{"compound": "rhombohedral Ba2BiNbO6", "space_group": "R-3", "method": "HSE", "calculated E_g (direct) [eV]": 3.20, "calculated energy gap including spin-orbit interaction [eV]": 2.75, "volumetric mass density [g/cm³]": 7.14, "measured": "Ba2BiNbO6 (double perovskite, R-3): smallest direct gap 3.24 eV (film, UV-vis transmission and reflection), band gap 2.8 eV (film, 300 K, UV-vis-NIR absorption)"}